Calculated properties

Calculations on P_Se (site 2 of 4) in 4Hc-tantalum(IV) selenide (1 out of 24) with PBE+D3(BJ) yield a lattice constant a of 3.426 Å, a c-axis length of 24.58 Å, a ⟨d⟩ from the doped site to its 3 NNs of 2.462 Å and a relative change in volume per atom of -0.935 %.
With DFT (PBE), we obtain for the AuSn2 (100) surface (space group Pbca) (film 6.9 angstroms in thickness) a N(E) within ~0.2 eV of E_F of 0.477 states/eV per atom.
With hybrid DFT (HSE06), we obtain for the PbSnSTe (11-20) surface (space group R3m) (film 4.3 angstroms in thickness) an E_vac − E_VBM of 5.01 eV.
With r²SCAN+D3(BJ)-ATM, we obtain for the 2H-GaCuO2 (10-10) surface (space group P63/mmc) (film 7.9 angstroms in thickness) a theoretical lowest direct bandgap of 1.584 eV. Experimentally, bulk GaCuO2 (Pna21) has a band gap of 1.47 eV (powder, diffuse reflectance absorption edge).
With DFT (PBE), we obtain for ordered In0.75Ga0.25P0.25As0.75 (space group Pmm2) a theoretical energy separation between the highest filled and lowest empty states of 0.108 eV.
Calculations on Bi_Ta in TiTaCN (space group R3m) (1 out of 7) with DFT (LDA) (remark: doubtful: it includes the strain energy of another functional's geometry) yield a substitution energy of 7.57 eV.
With DFT (r2SCAN), we obtain for the (110) surface of zinc-blende GaN (space group F-43m) (11.3 Å film) an E_vac − E_VBM of 5.98 eV. Experimentally, GaN (P63mc) has an ionisation energy of 7.5 eV (p-type; sum of electron affinity and band gap).
With DFT (r2SCAN), we obtain for the (001) surface of PdSe2 (space group Pa-3) (6.3 Å film) (remark: doubtful: it includes the strain energy of another functional's geometry) a surface energy γ of 0.26 J/m².
With PET-MAD-S 1.6 (machine-learned potential), we obtain for neutral V_Nb in TiNbCN (space group R3m) (28-atom cell, μ_i = μ_i(pure element)) a ΔE_f of 3.37 eV.
With DFT (LDA), we obtain for Fe_Co in Heusler MnCo2Si (space group Fm-3m) (Fe doping level: 6.25%) a lattice constant a of 5.510 Å, a ⟨d⟩ from the doped site to its 8 NNs of 2.379 Å and a relative change in volume per atom of -0.177 %.
With PBE+U, we obtain for the (001) surface of hübnerite (manganese tungsten oxide) (film 10.0 angstroms in thickness) an electron affinity (EA) of 4.17 eV.
Calculations on ordered Zr0.5Ti0.5N (space group P4/mmm) with DFT (PBEsol) yield a volume per atom of 10.7 Å^3/atom.
With DFT (PBE), we obtain for F_O (7-fold site) in Cs2RbTaO8 (space group I-42m) (1 out of 16) (remark: doubtful) a M_tot per cell of 0.000 μ_B and a max. atomic spin moment m_s of 0.000 μ_B.
Calculations on ordered NaZn0.5Hg0.5H3 (space group Fm-3m) with WC yield an enthalpy of formation of -0.04 eV atom⁻¹.
With DFT (PBE), we obtain for substitutional vanadium on the Ti site in TiSiO4 (titanium orthosilicate) (space group I41md) (V doping level: 25%) a M_tot per cell of 1 μ_B.
Calculations on the RhCo2 (010) surface (space group Immm) (film 9.0 angstroms in thickness) with DFT (PBEsol) yield a work function φ of 4.76 eV.